According to r2SCAN0, PbFCl-type BaFI has a calculated smallest direct gap of 6.053 eV. According to r2SCAN+D3(BJ), BaMgO2 (#152) has a low-frequency dielectric constant of 11.8. At the HSE06 level, ordered Ga0.25Al0.75As0.75Sb0.25 (#156) ((0001) biaxial strain, ε∥ = +2.4%, ε⊥ = 0) shows a mean nearest-neighbour (NN) spacing of 2.514 Å, a minimum distance from Sb to its nearest neighbors of 2.621 Å and a longest Sb bond length in the first coordination shell of 2.687 Å. At the PBEsol level, Ba2N2F (#15) shows a lowest optical phonon frequency at Γ (imaginary shown as negative) of 66.61 1/cm. According to LDA, Na5CuSb2 (#166) (remark: doubtful: it includes the strain energy of another functional's geometry) has a formation energy from the elements of -0.33 eV per atom. At the N12 level, K3OI (#221) shows an average volume per atom of 29.8 A^3/atom. Experimentally, it has a volume of 29.49 Å³/atom (diffraction). At the r²SCAN level, BeAgAuSiS4 (#82) shows a density of 5.154 g/cm^3, a mean nearest-neighbour (NN) spacing of 2.226 Å, a unit-cell edge length a of 5.573 Å, a unit cell dimension c of 9.756 Å, an average bond length from Ag to its 4 closest atoms of 2.553 Å and an average bond length from Au to its 4 closest atoms of 2.521 Å. According to r²SCAN, Ca2Rh3Zn (#166) has a phonon contribution to the basal-plane electrical resistivity at 300 K of 38.43 μΩ cm, a phonon-limited electrical resistivity ρc at 300 K of 80.29 μΩ cm, a λe-ph of 0.514 and an electronic mean free path at T = 300 K of 5.305 nm. At the HSE06 level, VCr (Pm-3m) shows an electronic density of states near the Fermi level (within about 0.4 eV) of 0.812 states/eV per atom. According to LDA, CsZnAgSe2 (#67) has a calculated band gap of 1.63 eV. At the PBEsol level, Rh2ZnGa (P4/mmm) shows an average volume per atom of 13.2 A^3/atom. At the r²SCAN level, HgGaAlS3Se (P1) (-3% biaxial strain in the (010) plane) shows a low-frequency dielectric constant of 10.9. At the HSE06 level, LaYCo (#71) (P = 4 GPa) shows a calculated band gap of 0.00 eV. According to PBEsol, SrPtGe3 (#42) has a unit-cell edge length a of 6.322 Å, a unit-cell edge length b of 6.367 Å, a unit cell dimension c of 10.06 Å, a density of 8.213 g/cm^3, a mean nearest-neighbour (NN) spacing of 2.643 Å and an average bond length from Pt to its 5 closest atoms of 2.489 Å. According to PBEsol, zinc chromate(VI) (#13) (remark: without LO-TO splitting) has an ω_max(Γ) of 849 1/cm. At the HSE06+D3 level, HfRuIBr5 (#8) shows a calculated band gap of 2.91 eV. According to SevenNet-0 (machine-learned potential), Mg2Nb2Se7 (#12) has a B0 of 33 GPa. According to PBEsol, ordered KI0.25Cl0.25Br0.5 (#82) ((001) biaxial strain, ε∥ = +2.25%, ε⊥ = 0) has a lowest optical phonon frequency at Γ (imaginary shown as negative) of 36.35 1/cm, a relative permittivity εr (electronic contribution, averaged over directions) of 2.082, a directionally averaged long-wavelength refractive index of 1.443 and a signed birefringence (nε − nω) of -0.004. According to PBEsol, LuZrCu2Ga2 (#187) has an average volume per atom of 16.8 A^3/atom. According to PET-MAD-S 1.6 (machine-learned potential), In4PBiSb2 (#160) (remark: without LO-TO splitting) has an ω_max(Γ) of 299 1/cm. According to TM, nickel monoboride (#63) (-4.5% [010] uniaxial strain) has an electronic density of states near the Fermi level (within about 0.2 eV) of 0.306 states/eV per atom, a Fermi velocity averaged over the Fermi surface of 4.367 10⁵ m/s, a total energy per atom referenced to zero strain of 22.66 meV atom⁻¹ and a uniaxial normal stress (compression negative) of -21.07 GPa. At the PBEsol level, LaInS2 (P63/mmc) shows a harmonic average of the effective mass of holes over crystal directions of 0.371 m_e, an isotropic shear modulus μ (Hill approximation) of 18.19 GPa, an E_VRH of 47.88 GPa, an elastic tensor component C11 of 67.04 GPa and an elastic tensor component C12 of 32.05 GPa. At the PET-OMAD-S (machine-learned potential) level, ordered Sn0.25Ge0.75 (#122) shows a formation energy from the elements of 0.03 eV per atom. At the HSE06 level, ordered Hf0.8Zr0.2 (#87) (with the lattice vectors of Sc4Zr) shows an electronic density of states near the Fermi level (within about 0.2 eV) of 1.044 states/eV per atom. At the rSCAN level, YRu2Ga2C (#123) (with the lattice vectors of YFe2Ga2C) shows a calculated band gap of 0.00 eV. At the rVV10 level, alpha-selenium(IV) oxide shows a calculated smallest direct gap of 3.446 eV. According to PBEsol, Ga6ScAlO12 (R-3) has an elastic tensor component C33 of 283.9 GPa, an elastic tensor component C44 of 94.92 GPa, an ω_max(Γ) of the simulation cell of 714.5 1/cm, an energy of mixing ΔE_mix (reference states: Ga3ScO6 and Ga3AlO6, both in space group R-3) of -6.811 meV atom⁻¹, a Poisson's ratio (Voigt–Reuss–Hill average) of 0.338 and a polycrystalline longitudinal elastic wave velocity vl of 7.325 km/s. At the r²SCAN level, ordered Mg0.4Zn0.6O (#139) (under biaxial strain of +1% in the (001) plane) shows a total energy per atom referenced to zero strain of 1.600 meV atom⁻¹ and a mean in-plane stress (negative in compression) of 2.691 GPa. At the HSE06 level, Pd2CuSn2 (#164) shows an electronic density of states near the Fermi level (within about 0.2 eV) of 0.250 states/eV per atom. According to r²SCAN, Pd2B (I4/mcm) has an average volume per atom of 11.7 A^3/atom. In experiments on Pd2B (Pnnm), the volume is 12.47 Å³/atom (diffraction). At the PET-OMat-S (machine-learned potential) level, ordered GeS0.375Se0.125Te0.5 (#166) shows a B0 of 44 GPa. At the B3LYP level, CaMgSe2 (P4/mmm) (-1.5% biaxial strain in the (100) plane) shows a calculated smallest direct gap of 2.672 eV.